YSc₅Ga₂N₈ (yttrium scandium gallium nitride) in Cm, Ga-site Zn (6-fold site), on 1 of 6 sublattice sites; hybrid DFT (HSE06); calculated largest spacing between adjacent energy levels near the Fermi level: 1.672 eV; calculated occupied-unoccupied gap: 0.000 eV
LiO (lithium oxide) in P4₂/mnm, Li-site Mg, on 1 of 16 sublattice sites; DD-PBE0; calculated largest spacing between adjacent energy levels near the Fermi level: 5.275 eV; calculated occupied-unoccupied gap: 5.275 eV; net magnetic moment of the simulation cell (spin only): 1 Bohr magnetons; highest spin moment of any atom: 0.481 Bohr magnetons; vs measured: undoped LiO (P63/mmc): optical gap = 3.0 eV (powder, 295 K, UV/Vis diffuse reflectance)
orthorhombic LaTaO₄, Ta-site Sb, on 1 of 4 sublattice sites; DD-RSH-CAM; calculated largest spacing between adjacent energy levels near the Fermi level: 6.529 eV; calculated occupied-unoccupied gap: 6.529 eV
cubic perovskite CsSrF₃, Sr-site K, on 1 of 8 sublattice sites; DFT (r2SCAN); calculated largest spacing between adjacent energy levels near the Fermi level: 7.096 eV; calculated occupied-unoccupied gap: 0.000 eV
LiNbO3-type ZnTiO₃ in R3c, Ti-site Ca, on 1 of 8 sublattice sites; HSEsol; calculated largest spacing between adjacent energy levels near the Fermi level: 3.619 eV; calculated occupied-unoccupied gap: 0.485 eV; net magnetic moment of the simulation cell (spin only): 2 Bohr magnetons; highest spin moment of any atom: 0.281 Bohr magnetons; vs measured: undoped ZnTiO3 (R-3): band gap = 3.06 eV
β-As₂Te₃ in R3̄m, Te-site Ir (6-fold site), on 1 of 21 sublattice sites; HSE06+D3(BJ); calculated largest spacing between adjacent energy levels near the Fermi level: 0.286 eV; calculated occupied-unoccupied gap: 0.000 eV; vs measured: undoped As2Te3 (amorphous): optical gap = 0.83 eV (298 K, Tauc gap)
Sr2MgPoO6 in C2/m, Br substituting for Po, 1 in 4; DFT (PBEsol); calculated largest spacing between adjacent energy levels near the Fermi level: 1.867 eV; calculated occupied-unoccupied gap: 0.000 eV
K₂ScInO₄ (potassium scandium indium oxide) in P2/m; r²SCAN0; calculated largest spacing between adjacent energy levels near the Fermi level: 5.628 eV; calculated occupied-unoccupied gap: 5.628 eV
Pb₅Sn₃SeTe₇ in Cm; r²SCAN-L; calculated largest spacing between adjacent energy levels near the Fermi level: 0.659 eV; calculated occupied-unoccupied gap: 0.659 eV
ilmenite-type ZnSiO₃ in R3̄, Zn-site Sb, on 1 of 8 sublattice sites; PBEsol+D3; calculated largest spacing between adjacent energy levels near the Fermi level: 2.740 eV; calculated occupied-unoccupied gap: 0.000 eV
Mg2Pb3S4Se in C2/m; PBEsol+D3(BJ); calculated largest spacing between adjacent energy levels near the Fermi level: 0.343 eV; calculated occupied-unoccupied gap: 0.343 eV
VSe₂ (vanadium selenide), freestanding sheet; DFT (r2SCAN); calculated largest spacing between adjacent energy levels near the Fermi level: 0.621 eV; calculated occupied-unoccupied gap: 0.621 eV
InSb (indium antimonide) in P3m1, Sb-site Bi, on 1 of 18 sublattice sites; PBE0+SOC; calculated largest spacing between adjacent energy levels near the Fermi level: 0.450 eV; calculated occupied-unoccupied gap: 0.450 eV; vs measured: undoped InSb (cubic, F-43m): band gap = 0.18 eV (300 K)
ordered Hf₀.₇₅Zr₀.₂₅S₁.₇₅Se₀.₂₅ in P3m1, S-site I (site 1 of 7), on 1 of 28 sublattice sites; HSE06+D3(BJ); calculated largest spacing between adjacent energy levels near the Fermi level: 0.703 eV; calculated occupied-unoccupied gap: 0.000 eV
MnC₄N₆ in P4₂/mnm; r²SCAN+rVV10 (remark: not the ground state); calculated largest spacing between adjacent energy levels near the Fermi level: 2.429 eV; calculated occupied-unoccupied gap: 2.429 eV
Rb₂TaSCl₅ in I4mm, S-site N, on 1 of 4 sublattice sites; hybrid DFT (HSE06) (remark: doubtful); calculated largest spacing between adjacent energy levels near the Fermi level: 1.774 eV